Simulation summary

| Crystal | Space group | Case | Functional | Remark | Result | measured |
|---|---|---|---|---|---|---|
| LaYSc2O6 | Cm | +0.75% uniaxial strain along [100] | DFT-HSE06 | - | calculated band gap 4.8 eV | - |
| orthorhombic K4Li2AsP | Amm2, No. 38 | (001)-plane biaxial strain: -1.5% | PET-OMAD-S+D3(BJ) (machine-learned potential) | - | volume per atom 26 A^3/atom | - |
| rhombohedral Zn6PAs3 | R-3m, No. 166 | - | PET-MAD-S 1.6 (machine-learned potential) | - | volume per atom 19 A^3/atom | - |
| trigonal MnVAsSb | P3m1, No. 156 | at 6 GPa | DFT-PBEsol | - | relative volume change -5.447 % | - |
| indium nitride (InN) | - | (10-10)-plane biaxial strain: +3% | DFT-PBEsol | - | elastic strain energy 18.16 meV/atom; half-trace of the in-plane stress tensor (compression negative) 6.335 GPa | - |
| hexagonal YH3O3 | - | - | MACE-MPA-0 (machine-learned potential) | - | volume per atom 9 A^3/atom | volume 8.59 Å³/atom (diffraction) |
| orthorhombic ZrGe2SiO8 | Cmmm, No. 65 | (001)-plane biaxial strain: +1.6% | HSE06@PBE | - | calculated minimum direct band gap 3.957 eV | - |
| orthorhombic TiAl2 | Cmmm, No. 65 | -1.2% strain applied along the [100] axis | MEAM (force field) | - | wavenumber of the lowest-lying optical phonon at the Brillouin zone centre (negative if imaginary) 187.1 cm^-1 | - |
| monoclinic Al2SbBi | Pm, No. 6 | Pm ordering, 44% unlike pairs | PBE0@PBE | - | calculated band gap 1.7 eV | - |
| wurtzite cadmium sulfide | P63mc, No. 186 | - | DFT (LDA) | - | volume per atom 24 A^3/atom | volume 25.12 Å³/atom (diffraction) |
| tetragonal SrAgSeH | P4/nmm, No. 129 | - | PET-MAD-S 1.6 (machine-learned potential) | - | ΔH_f -0.9 eV/atom | - |
| tetragonal Sr2TiSnO6 | I4/m, No. 87 | - | DFT-PBEsol | - | crystallographic density D_x 5.817 g/cm³; mean distance to the closest neighbouring atom 2.093 Å; unit-cell edge length a 5.582 Å; cell parameter along the c axis 8.023 Å; ⟨d_NN⟩ (Ti site, 6-fold coordination) 1.957 Å | - |
| SnO2 | P3221 | - | PET-MAD-S 1.6 (machine-learned potential) | - | volume per atom 17 A^3/atom | SnO2 (P42/mnm): volume 11.92 Å³/atom (diffraction) |
| MnPbSTe | R3m | - | MACE-MPA-0 (machine-learned potential) | not the ground state; doubtful: it relaxed to a cell whose proportions differ from the given one's by over 8% | wavenumber of the lowest-lying optical phonon at the Brillouin zone centre (negative if imaginary) 26.45 cm^-1 | - |
| Ga3PSb2 | Imm2 | - | DFT-PBE | - | volume per atom 27 A^3/atom | - |
| orthorhombic Re2Ag | Fmmm, No. 69 | - | LAK | - | near-Fermi-level density of states (DOS, window half-width ≈ 0.2 eV) 0.551 states/eV per atom; average electron speed at the Fermi level 7.118 10⁵ m/s | - |